Q: What does GW (G₀W₀@PBEsol) give for NbNO (space group I41md) (external pressure of 16 GPa)?
A: The calculated band gap is 1.74 eV.
Measurements on NbNO (P21/c) find a band gap of 2.1 eV (film).

Task: estimate the DFT-LDA result for In6AlAs4Sb3 (space group Imm2) (-0.5% equibiaxial strain in (001)).
Answer: energy relative to the unstrained cell 0.343 meV/atom and mean in-plane stress, positive in tension -0.366 GPa

Q: What does DFT-LDA give for Sn2GeSi (space group Pmm2)?
A: The shear modulus (Hill average) is 33.06 GPa and the Young's modulus (Hill average) is 83.59 GPa.

Task: estimate the vdW-DF-cx result for Cu3AsS3 (space group R3c).
Answer: calculated band gap 0.69 eV
Measurements on Cu3AsS3 (I-43m) find a band gap of 1.0 eV (approximate).

Q: What does revTPSS give for Cd2Al3GaS8 (space group C2) (+4.5% biaxial strain in the (010) plane) (remark: doubtful)?
A: The hole mass (harmonic mean over directions) is 0.882 m_e.

Q: What does SevenNet-l3i5 (machine-learned potential) give for GeBiSbS4 (space group I-4m2)?
A: The volume is 24.4 Å³ per atom.

Task: estimate the DFT (PBE) result for cubic Ba2BiTaO6.
Answer: density 7.702 g/cm³, mean distance to the nearest neighbour 2.253 Å, lattice constant a 8.689 Å and shortest distance from Bi to another atom 2.340 Å

Task: estimate the DFT (PBEsol) result for MnCoPd3Ni3 (space group P-4m2) (+1% equibiaxial strain in (001)).
Answer: volume 12.5 Å³ per atom

Task: estimate the DFT-LDA result for pyrite-type RuSe2.
Answer: longitudinal speed of sound in a polycrystal 6.005 km/s, transverse speed of sound in a polycrystal 3.520 km/s and elastic Debye temperature 446.8 K

Task: estimate the DFT (r2SCAN) result for cristobalite-type BPO4 (remark: without LO-TO splitting).
Answer: highest zone-center phonon frequency 1128 cm⁻¹

Q: What does DFT (PBE) give for YSc2AlN4 (space group P4/mmm)?
A: The elastic constant C33 is 361.0 GPa, the elastic constant C44 is 145.0 GPa, the Poisson's ratio (Hill average) is 0.199, the longitudinal speed of sound in a polycrystal is 8.823 km/s, the transverse speed of sound in a polycrystal is 5.407 km/s and the elastic Debye temperature is 779.8 K.

Q: What does DFT (PBEsol) give for GeSi2O6 (space group C2) (+3% equibiaxial strain in (001), other strain components zero)?
A: The energy relative to the unstrained cell is 4.475 meV/atom and the mean in-plane stress, positive in tension is 2.158 GPa.